BEEF-vdW run on ordered W0.5Mo0.5S1.25Te0.75 in P3m1, #156, -1.6% uniaxial strain along [11-20] finished: volume = 21.5 Å³/atom
r2SCAN+D3(BJ) run on Sb3Te4 in R-3m, #166, at 3 GPa finished: volume = 29.9 Å³/atom
r2SCAN run on CaPb2Hf3O9 in Cmmm, at 4.5 GPa finished: volume = 13.5 Å³/atom
PET-OMat-S (machine-learned potential) run on ordered SnCd3Se3Te0.5S0.5 in Imm2, #44 finished: volume = 25.0 Å³/atom
r2SCAN run on Si6CSn4Ge in P1, #1, -0.5% biaxial strain in the (010) plane finished: volume = 22.3 Å³/atom
AM05 run on ordered In0.5Al0.5P0.5Sb0.5 in P3m1, #156 finished: volume = 27.4 Å³/atom
PBEsol+D3(BJ) run on BaGe2 in P-3m1, #164 finished: volume = 26.1 Å³/atom; vs experiment: BaGe2 (I41/amd): volume 27.93 Å³/atom (diffraction)
MS-PBEl run on Al2RhNi in Imm2, #44 finished: volume = 13.2 Å³/atom